{"compound": "La2FeAlO6", "space_group": "I4/m", "method": "PBE", "remark": "doubtful: the run may have ended in a false, metastable or unconverged electronic or spin state", "a-axis length [Å]": 5.430, "cell length c [Å]": 7.757, "ρ_calc [g/cm3]": 6.632, "mean nearest-neighbor separation [Å]": 2.038, "smallest first-neighbour distance of iron [Å]": 1.968, "distance from iron to the furthest atom in its first coordination sphere [Å]": 1.979}
{"compound": "LaTeCl", "space_group": "P4/nmm", "system": "-1.2% strain applied along the [110] axis", "method": "r2SCAN", "calculated VBM–CBM gap [eV]": 0.95}
{"compound": "GeBi2Se2Te2", "system": "2D form, +2% in-plane uniaxial strain perpendicular to the shortest lattice vector", "method": "PW91", "remark": "doubtful", "work function φ [eV]": 4.59}
{"compound": "Si2O3H2", "space_group": "R-3", "method": "r2SCAN+D3(BJ)", "atomic volume [Å³/atom]": 11.9, "expt.": "volume 13.20 Å³/atom (diffraction)"}
{"compound": "indium gallium zinc oxide (InGaZnO4)", "space_group": "R3m", "method": "PBE+D3(BJ)", "atomic volume [Å³/atom]": 12.1}
{"compound": "Ni8GeSi7", "space_group": "Pm", "system": "+3% biaxial strain in the (100) plane", "method": "SevenNet-0 (machine-learned potential)", "atomic volume [Å³/atom]": 12.6}
{"compound": "AgLaF4", "space_group": "P-6m2", "method": "PBEsol", "E_form [eV atom⁻¹]": -2.93}
{"compound": "iron diantimonide (FeSb2)", "space_group": "I4/mcm", "method": "PBEsol", "remark": "not the ground state", "calculated VBM–CBM gap [eV]": 0.00, "expt.": "FeSb2 (marcasite, Pnnm): band gap 0.03 eV (electrical transport)"}
{"compound": "wurtzite indium monoantimonide", "system": "+2% (0001) biaxial strain, out-of-plane dimension fixed", "method": "PET-OMAD-S (machine-learned potential)", "remark": "without LO-TO splitting", "highest optical phonon frequency at Γ [cm^-1]": 163, "expt.": "unstrained InSb (zincblende, F-43m): highest zone-centre phonon 179.6 cm⁻¹ (300 K, polarized micro-Raman)"}
{"compound": "Cs4PbI6", "space_group": "R-3c", "method": "HSE06@PBE", "calculated VBM–CBM gap [eV]": 4.21, "expt.": "optical gap 3.38 eV (optical absorption)"}
{"compound": "AuAg9In2", "space_group": "Cmmm", "system": "+0.8% strain applied along the [100] axis", "method": "r2SCAN", "atomic volume [Å³/atom]": 18.1}
{"compound": "Pb3ZrTi2O9", "space_group": "P4/mmm", "method": "PBE", "a-axis length [Å]": 4.062, "cell length c [Å]": 12.06, "ρ_calc [g/cm3]": 7.950, "mean nearest-neighbor separation [Å]": 2.149}
{"compound": "ordered Cd0.5Zn0.5O", "space_group": "P3m1", "system": "(0001) biaxial strain, ε = +1.5%", "method": "PW91", "remark": "doubtful: the gap is so narrow that the bands may be crossed or inverted", "calculated direct band gap [eV]": 0.082}
{"compound": "BaZn2CTe", "space_group": "P3m1", "method": "PBE", "ρ_calc [g/cm3]": 5.943, "mean nearest-neighbor separation [Å]": 2.430, "a-axis length [Å]": 4.113, "cell length c [Å]": 7.775, "mean first-shell distance ⟨R⟩ for the Zn site [Å]": 2.330}
{"compound": "cesium tetrachloroplatinate(II) (Cs2PtCl4)", "space_group": "P4/mmm", "method": "PBEsol", "E_form [eV atom⁻¹]": -1.43}
{"compound": "NbVN2", "space_group": "P-6", "system": "+3% (0001) biaxial strain, out-of-plane dimension fixed", "method": "PBEsol", "average DOS within approximately ±0.4 eV of the Fermi level [states/eV per atom]": 0.212, "strain-induced change in total energy [meV/atom]": 41.30, "average in-plane normal stress (+ tensile, − compressive) [GPa]": 21.55}
{"compound": "ε-trinickel nitride", "method": "PBE", "a-axis length [Å]": 4.608, "cell length c [Å]": 4.306, "ρ_calc [g/cm3]": 7.973, "mean nearest-neighbor separation [Å]": 1.881, "smallest first-neighbour distance of nitrogen [Å]": 1.881, "distance from nitrogen to the furthest atom in its first coordination sphere [Å]": 1.881, "expt.": "a = 4.62, c = 4.3 Å (hexagonal, recovered from 20 GPa and 2000 K, electron diffraction); Ni3N (hexagonal, P6322): density 7.66 g/cm³"}
{"compound": "ordered Zr1.5Hf1.5N4", "space_group": "Imm2", "method": "PBE", "a-axis length [Å]": 6.440, "length of lattice vector b [Å]": 6.465, "cell length c [Å]": 9.125, "ρ_calc [g/cm3]": 8.054, "mean nearest-neighbor separation [Å]": 2.129}
{"compound": "NiAs-type manganese monoselenide", "system": "(0001) biaxial strain, ε = +2%", "method": "PET-OMat-S (machine-learned potential)", "lowest Γ-point phonon frequency excluding acoustic modes (imaginary reported as negative) [cm^-1]": 118.9}
{"compound": "SnCdS2", "system": "2D form, lattice parameters set to SnCdSe2 values", "method": "HSE06@PBE", "remark": "doubtful", "E_vac − E_CBM [eV]": 4.05}
{"compound": "TaNbO5", "space_group": "I4mm", "method": "HSE06@PBE", "calculated VBM–CBM gap [eV]": 3.15}
{"compound": "TiVO4", "space_group": "Cmmm", "system": "(001) biaxial strain, ε = +3%", "method": "PBE", "calculated VBM–CBM gap [eV]": 0.00}
{"compound": "Pt2GaSb", "space_group": "Pmn21", "system": "-1.2% biaxial strain in the (001) plane", "method": "WC", "average DOS within approximately ±0.2 eV of the Fermi level [states/eV per atom]": 0.269, "strain-induced change in total energy [meV/atom]": 3.082, "average in-plane normal stress (+ tensile, − compressive) [GPa]": -2.350}
{"compound": "ordered Al0.75In0.25N", "space_group": "Pm-3m", "system": "-1% strain applied along the [110] axis", "method": "PET-OMat-S (machine-learned potential)", "remark": "without LO-TO splitting", "highest optical phonon frequency at Γ [cm^-1]": 749}
{"compound": "BiScAl2O6", "space_group": "I-42m", "method": "HSE06", "calculated direct band gap [eV]": 3.758}
{"compound": "MnFePtNi", "space_group": "Pmmm", "method": "LDA", "a-axis length [Å]": 3.585, "length of lattice vector b [Å]": 3.594, "cell length c [Å]": 3.653, "ρ_calc [g/cm3]": 12.86, "mean nearest-neighbor separation [Å]": 2.538, "smallest first-neighbour distance of platinum [Å]": 2.538}
{"compound": "Li2NbAsO6", "space_group": "R3", "method": "r2SCAN", "remark": "doubtful: it includes the strain energy of another functional's geometry", "E_form [eV atom⁻¹]": -2.16}
{"compound": "tantalum disulphide (TaS2)", "system": "2D form", "method": "PBEsol", "mean nearest-neighbor separation [Å]": 2.460, "thickness between the outermost atoms [Å]": 3.116, "a-axis length [Å]": 3.298, "⟨d⟩ from the Ta site to its 6 NNs [Å]": 2.460}
{"compound": "ScBN2", "space_group": "P3m1", "method": "r2SCAN+rVV10", "remark": "doubtful: it includes the strain energy of another functional's geometry", "E_form [eV atom⁻¹]": -0.71}
{"compound": "Th2Al", "space_group": "I4/mcm", "method": "PBEsol", "C33 [GPa]": 85.00, "C44 [GPa]": 42.21, "isotropic Poisson ratio (VRH)": 0.325, "speed of sound (longitudinal, polycrystalline) [km s⁻¹]": 3.327, "aggregate shear-wave velocity V_S [km s⁻¹]": 1.694, "Debye temperature Θ_D from the average sound velocity [K]": 188.3}
{"compound": "V3CrO8", "space_group": "C2/m", "system": "(100) biaxial strain, ε = -1.5%", "method": "PBE", "atomic volume [Å³/atom]": 9.8}
{"compound": "ZrS2", "space_group": "P-3m1", "method": "LDA", "atomic volume [Å³/atom]": 20.8}